DFT results

Formula  Symmetry  Case  Functional  Mean atomic volume [Å³/atom]  measured
PbCdAg₂  F-43m  -  DFT (PBEsol)  21  -
O3-RhNaO₂  -  (0001) plane strained biaxially by +3%  DFT (PBEsol)  11  unstrained RhNaO2 (R-3m): volume 10.75 Å³/atom (diffraction)
Co₆MgP₄  P-6m2  ε_[0001] = +2%, uniaxial  r2SCAN meta-GGA  11  unstrained Co6MgP4 (P-6m2): volume 11.62 Å³/atom (diffraction)
1T-HfSe2  P-3m1  -  r2SCAN+rVV10  25  -